{"compound": "AgAlO2 (silver aluminate)", "space_group": "#194", "system": "(11-20) in-plane biaxial strain of +2.4%, no out-of-plane cell relaxation", "lab value": "unstrained AgAlO2 (Pna21): band gap 2.95 eV (powder)", "method": "MS0", "theoretical band-gap energy [eV]": 1.4}
{"compound": "WPbBa2O6", "space_group": "#12", "system": "at the lattice parameters of Ba2CaWO6", "method": "DD-RSH-CAM", "theoretical lowest direct bandgap [eV]": 2.652}
{"compound": "C8H14O4", "space_group": "#1", "system": "under biaxial strain of +1% in the (010) plane", "method": "rVV10", "remark": "doubtful", "hole effective mass (harmonic mean over directions) [m_0]": 4.612}
{"compound": "ScGe2SbTe5", "space_group": "P3m1", "method": "evGW0@r2SCAN", "theoretical lowest direct bandgap [eV]": 0.590}
{"compound": "Ni3Pd3FeMn", "space_group": "#12", "method": "DFT (PBEsol)", "magnetic moment per atom [μ_B/atom]": 1.2}
{"compound": "PuSe", "space_group": "Pm-3m", "method": "vdW-DF2", "remark": "without LO-TO splitting", "highest optical phonon frequency at Γ [cm-1]": 88}
{"compound": "post-perovskite magnesium metasilicate", "system": "ε = +2.4% along [100], all other strain components zero", "lab value": "unstrained MgSiO3 (enstatite, Pbca): band gap 8.8 eV (300 K, normal-incidence specular reflectance)", "method": "AK13", "theoretical band-gap energy [eV]": 6.1}
{"compound": "Pd2Ni2Fe7Re3", "space_group": "#99", "system": "at the lattice parameters of Mn3Fe7Ni2Pd2", "method": "HSE06 hybrid DFT", "density of states N(E) averaged over approximately EF ± 0.4 eV [states/eV per atom]": 0.514, "spin polarization near the Fermi level [%]": -42.22, "highest spin moment of any atom [μ_B]": 3.224}
{"compound": "Ga3Co4Ge", "space_group": "#146", "method": "PBEsol+DMFT", "theoretical band-gap energy [eV]": 0.0}
{"compound": "Mo2SSe3", "space_group": "Pmm2", "method": "vdW-DF-C09", "remark": "doubtful: it includes the strain energy of another functional's geometry", "formation energy from the elements [eV atom⁻¹]": -0.8}
{"compound": "TaYN2O", "space_group": "#26", "system": "under 5 GPa pressure", "lab value": "TaYN2O (alloy, Pnma) at ambient pressure: band gap 2.1 eV (diffuse reflectance)", "method": "HSE06 hybrid DFT", "theoretical lowest direct bandgap [eV]": 3.789, "hole effective mass (harmonic mean over directions) [m_0]": 1.091}
{"compound": "Al4Cu2Ni", "space_group": "#65", "method": "MACE-MPA-0 (machine-learned potential)", "formation energy from the elements [eV atom⁻¹]": -0.3}